Calculations on Ge₄IrLa₂Rh₃ (P-4m2, No. 115) with r2SCAN yield an EFG tensor eigenvalue V_zz for La of 2.55 ×10²¹ V/m², an asymmetry parameter of the electric field gradient at La of 0.48, an absolute value of the nuclear quadrupole coupling constant of lanthanum of 12.7 MHz and a position of the highest-frequency peak in the lanthanum NQR spectrum of 2.66 MHz.
Calculations on CrF₅MgS (P-1, No. 2) with r2SCAN+U yield an EFG tensor eigenvalue V_zz for Mg of 1.36 ×10²¹ V/m², an asymmetry parameter of the electric field gradient at Mg of 0.91, an absolute value of the nuclear quadrupole coupling constant of magnesium of 6.54 MHz, a position of the highest-frequency peak in the magnesium NQR spectrum of 1.76 MHz, an EFG tensor eigenvalue V_zz for S of -23.4 ×10²¹ V/m² and an asymmetry parameter of the electric field gradient at S of 0.50.
Calculations on AgCa₂CoN (P4/mmm, No. 123) with r2SCAN yield a cell volume per atom of 18.2 Å³/atom.
Calculations on HfCu2Au (Pmmn) with r2SCAN yield a N_5d(E_F) of Hf in states/(eV·Hf atom) of 1.08, a N_3d(E_F) of Cu in states/(eV·Cu atom) of 0.12 and a N_5d(E_F) of Au in states/(eV·Au atom) of 0.078.
With r2SCAN, we obtain for Ce₂FeRaS₅ (I4/mcm, No. 140) a cell volume per atom of 24.2 Å³/atom.
Calculations on YZr2Rh3 (P4/mmm) with r2SCAN yield a density of states at the Fermi energy of 0.77 per eV per atom.
With r2SCAN+U, we obtain for Ag₃CoO₈Pd₃ (C2/m, No. 12) an EFG tensor eigenvalue V_zz for Co of -0.51 ×10²¹ V/m², an asymmetry parameter of the electric field gradient at Co of 0.18, an absolute value of the nuclear quadrupole coupling constant of cobalt of 5.23 MHz and a position of the highest-frequency peak in the cobalt NQR spectrum of 1.12 MHz.
With r2SCAN, we obtain for CRu₂YZn₂ (P4/mmm, No. 123) a ρλ along the worst axis of 20.0 ×10⁻¹⁶ Ω m².
Calculations on SiO₂ (silicon(IV) oxide) (Imma, No. 74) with r2SCAN yield a calculated smallest direct gap of 6.18 eV. In experiments on SiO2 (P42/mnm), the optical gap is 8.75 eV (single crystal, 290 K, optical absorption threshold).
With r2SCAN+rVV10, we obtain for Ba₅Cd₂FSb₅ (Cmcm, No. 63) a bulk modulus B_0 of 38 GPa.
Calculations on Au₂Pd₃Pt (P4/mmm, No. 123) with r2SCAN yield a mean Bader charge on palladium atoms of 0.10 e, a mean Bader charge on platinum atoms of -0.12 e and a mean Bader charge on gold atoms of -0.09 e.
With r2SCAN+rVV10, we obtain for GaMnSr₂Te₅ (Cmc2₁, No. 36) a N_4d(E_F) of Sr in states/(eV·Sr atom) of 0.032, a N_3d(E_F) of Mn in states/(eV·Mn atom) of 0.14, a N_4s(E_F) of Ga in states/(eV·Ga atom) of 0.002, a N_4p(E_F) of Ga in states/(eV·Ga atom) of 0.014, a N_5s(E_F) of Te in states/(eV·Te atom) of 0.005 and a N_5p(E_F) of Te in states/(eV·Te atom) of 0.23.